{"compound": "ScNbC2", "space_group": "R-3m, no. 166", "system": "(11-20)-plane biaxial strain: -3%", "method": "DFT-PBEsol", "calculated band gap [eV]": 0.00}
{"compound": "PdCo", "space_group": "P-3m1", "method": "MEAM (force field)", "remark": "not the ground state", "volume [Å³ per atom]": 13.0}
{"compound": "ordered MoS1.5Se0.5", "space_group": "P3m1, no. 156", "system": "(0001)-plane biaxial strain: +1.5%", "method": "PBE+D3(BJ)", "strain normal to the (0001) plane [%]": -0.516}
{"compound": "L10 NiFe", "space_group": "P4/mmm", "system": "+0.8% uniaxial strain along [001]", "experiment": "unstrained Fe0.5Ni0.5 (alloy, Fm-3m): saturation moment per atom 1.65 μB (magnetisation)", "method": "DFT-PBE", "net magnetic moment [μB per atom]": 1.63}
{"compound": "Li2MgPb", "space_group": "P63/mmc", "system": "+2.4% biaxial strain in the (10-10) plane", "method": "SevenNet-0 (machine-learned potential)", "energy relative to the unstrained cell [meV/atom]": 3.583, "mean in-plane stress, positive in tension [GPa]": 1.014}
{"compound": "MoW2S6", "system": "ultrathin sheet", "method": "DFT-PBEsol", "remark": "without LO-TO splitting", "highest zone-center phonon frequency [cm⁻¹]": 454}
{"compound": "2H-Si0.5Ge0.5", "method": "DFT (LDA)", "volume [Å³ per atom]": 21.1}
{"compound": "CuF2", "space_group": "P42/mnm", "system": "+2.4% biaxial strain in the (001) plane, other dimensions held", "experiment": "CuF2 (P21/c): ordered moment 0.75 μB (for Cu, at 1.9 K, by neutron diffraction, on a powder)", "method": "DFT-PBEsol", "density of states within about 0.2 eV of the Fermi level [states/eV per atom]": 0.371, "spin polarisation near the Fermi level [%]": -99.20, "largest spin moment on one atom [μB]": 0.728, "energy relative to the unstrained cell [meV/atom]": 6.378, "mean in-plane stress, positive in tension [GPa]": 3.429}
{"compound": "AgGaSeS", "space_group": "I2_12_12_1, no. 24", "system": "(001)-plane biaxial strain: -2%", "method": "PET-MAD-S 1.6 (machine-learned potential)", "energy relative to the unstrained cell [meV/atom]": 3.258, "mean in-plane stress, positive in tension [GPa]": -1.158}
{"compound": "Ge3HfO8", "space_group": "C2/m, no. 12", "method": "DFT-r2SCAN", "mean electron effective mass [electron masses]": 0.31}
{"compound": "ordered W0.25Mo0.75Se2", "space_group": "Pmm2, no. 25", "system": "ε_biax = +1.5% in the (010) plane, all other strains zero", "method": "GFN1-xTB (tight binding)", "remark": "doubtful: it relaxed to a cell whose proportions differ from the given one's by over 8%", "calculated band gap [eV]": 0.91}
{"compound": "monoclinic InGaO3", "space_group": "C2/m", "method": "DFT-PBEsol", "shortest distance from Ga to its first shell of neighbours [Å]": 1.829, "longest distance from Ga to its first shell of neighbours [Å]": 1.873}